Y2RhSi2 (C2/m), Ag substituting for Rh, 1 in 6
functional: HSE06
N(E) within ~0.4 eV of E<sub>F</sub>: 0.452 states/eV per atom

Al<sub>5</sub>W (No. 182), molybdenum substitutional on tungsten, 1 out of 6
functional: LDA
N(E) within ~0.4 eV of E<sub>F</sub>: 0.197 states/eV per atom

Mg<sub>3</sub>Se<sub>2</sub>Te (No. 9), arsenic substitutional on selenium (site 1 of 2), 1 out of 16
functional: r2SCAN
cell spin magnetic moment: 1 μ_B
largest on-site spin moment: 0.418 μ_B

Al<sub>2</sub>GaInO<sub>6</sub> (No. 15)
functional: rMS-RPBEl
harmonic average of the effective mass of holes over crystal directions: 1.194 m0

FeAl3 (P42/mnm), Os substituting for Fe, 1 in 8
functional: PET-OMat-S (machine-learned potential)
substitution energy E<sub>sub</sub>: -0.22 eV

Sc5Fe (C2/m), (100) surface, 5.1 Å film
functional: r2SCAN
N(E) within ~0.2 eV of E<sub>F</sub>: 1.309 states/eV per atom

AlHf<sub>2</sub>N (No. 166), neutral hafnium vacancy, supercell size: 28 atoms
functional: r2SCAN
mean outward displacement of first-shell atoms from the defect site: 0.082 Å
maximum host-atom displacement: 0.117 Å

RbAuCl4 (C2/c), neutral Cl vacancy (2-fold site), 36-atom cell
functional: r2SCAN
cell spin magnetic moment: 1 μ_B
largest on-site spin moment: 0.359 μ_B

fluorite-type PtSn2 (Fm-3m), (110) surface, 11.4 Å film
functional: HSE06
workfunction: 4.56 eV

CoCeSi (No. 129)
functional: r2SCAN+rVV10
N(E) within ~0.4 eV of E<sub>F</sub>: 1.714 states/eV per atom
spin polarization around the Fermi energy: 3.51 %
largest on-site spin moment: 0.797 μ_B

RbGeO<sub>6</sub>I (No. 149), neutral oxygen vacancy, supercell size: 27 atoms
functional: DD-r2SCANH
computed widest DOS gap near the Fermi level E<sub>F</sub>: 5.351 eV
computed HOMO-LUMO gap: 5.351 eV

FeSeS (No. 198)
functional: LDA
effective mass of electrons: 0.50 m0

SnAlS<sub>2</sub> (No. 140)
functional: v2-sregTM
N(E) within ~0.2 eV of E<sub>F</sub>: 0.326 states/eV per atom

V<sub>2</sub>TaN(001) surface (No. 12), d<sub>slab</sub> = 11.3 Å
functional: PBEsol+DMFT
maximum long-time d-shell magnetic moment in the paramagnetic phase: 1.425 μ_B
maximum instantaneous local moment of a d shell: 2.336 μ_B
quasiparticle mass enhancement: 1.864

InGa2BP4 (Amm2)
functional: LDA
average volume per atom: 18.8 Å³ per atom

Zn<sub>3</sub>PtBa(100) surface (No. 107), d<sub>slab</sub> = 6.6 Å
functional: HSE06
remark: doubtful: it includes the strain energy of another functional's geometry
γ<sub>surf</sub>: 0.68 J/m2

Zn<sub>2</sub>Zr<sub>3</sub>Sc<sub>2</sub> (No. 160), neutral zinc vacancy (next to 6 Sc, 3 Zn and 2 Zr), supercell size: 28 atoms
functional: PBEsol
N(E) within ~0.4 eV of E<sub>F</sub>: 0.872 states/eV per atom

TiPd4Ni3Ge4 (P-42m), (001) surface, 6.4 Å film
functional: PBEsol
nearest-neighbor distance averaged over all atoms: 2.492 Å
slab thickness d between the centres of the outermost atoms: 4.005 Å
shortest interatomic distance d<sub>min</sub>: 2.409 Å

HfPdSn (P63mc), Zr substituting for Hf, 1 in 12
functional: HSE06
substitution energy E<sub>sub</sub>: -0.33 eV

Mg3Zn2 (Immm)
functional: HSE06
N(E) within ~0.2 eV of E<sub>F</sub>: 0.267 states/eV per atom

CaPtAl (Pbcm), (010) surface, 3.8 Å film
functional: HSE06
computed energy gap: 0.00 eV

wurtzite-stannite HgCu<sub>2</sub>SiSe<sub>4</sub>, thallium substitutional on mercury, 1 out of 4
functional: PET-MAD-S 1.6+D3(BJ) (machine-learned potential)
substitution energy E<sub>sub</sub>: 0.22 eV

ZnCu<sub>2</sub>SiS<sub>3</sub>Se(010) surface (No. 8), d<sub>slab</sub> = 7.4 Å
functional: PBEsol
γ<sub>surf</sub>: 0.60 J/m2

Ni<sub>4</sub>PdPt<sub>3</sub> (No. 99)
functional: optB88-vdW
N(E) within ~0.2 eV of E<sub>F</sub>: 1.474 states/eV per atom
spin polarization around the Fermi energy: -52.73 %
largest on-site spin moment: 0.771 μ_B

AgCsSe<sub>4</sub>(001) surface (No. 19), d<sub>slab</sub> = 13.9 Å
functional: HSE06
computed energy gap: 2.02 eV
measured: bulk AgCsSe4 (P212121): band gap = 1.63 eV (optical diffuse reflectance)

CaZnTeO5 (C2/c), Ga substituting for Zn, 1 in 4
functional: HSE06
remark: doubtful: it includes the strain energy of another functional's geometry
substitution energy E<sub>sub</sub>: 0.38 eV

ferberite (FeWO4) (P2/c), (001) surface, 9.8 Å film
functional: r2SCAN
net magnetization: 0.67 Bohr magnetons per atom

Mo<sub>3</sub>Hf<sub>2</sub>Ge<sub>4</sub>(100) surface (No. 14), d<sub>slab</sub> = 12.8 Å
functional: r2SCAN
N(E) within ~0.2 eV of E<sub>F</sub>: 0.602 states/eV per atom

Zn<sub>4</sub>AuPt<sub>3</sub>(110) surface (No. 123), d<sub>slab</sub> = 4.0 Å
functional: r2SCAN
N(E) within ~0.2 eV of E<sub>F</sub>: 0.379 states/eV per atom

Sn<sub>4</sub>AuCo, (10-10) slab, roughly 8 Å in thickness, a {211} face of the cubic parent, outermost tin substituted with antimony
functional: r2SCAN
computed energy gap: 0.00 eV

Hf5Al11 (P4mm)
functional: OFR2
N(E) within ~0.4 eV of E<sub>F</sub>: 0.374 states/eV per atom

Cu<sub>5</sub>Ag(010) surface (No. 65), d<sub>slab</sub> = 10.9 Å
functional: r2SCAN
remark: doubtful
N(E) within ~0.2 eV of E<sub>F</sub>: 0.264 states/eV per atom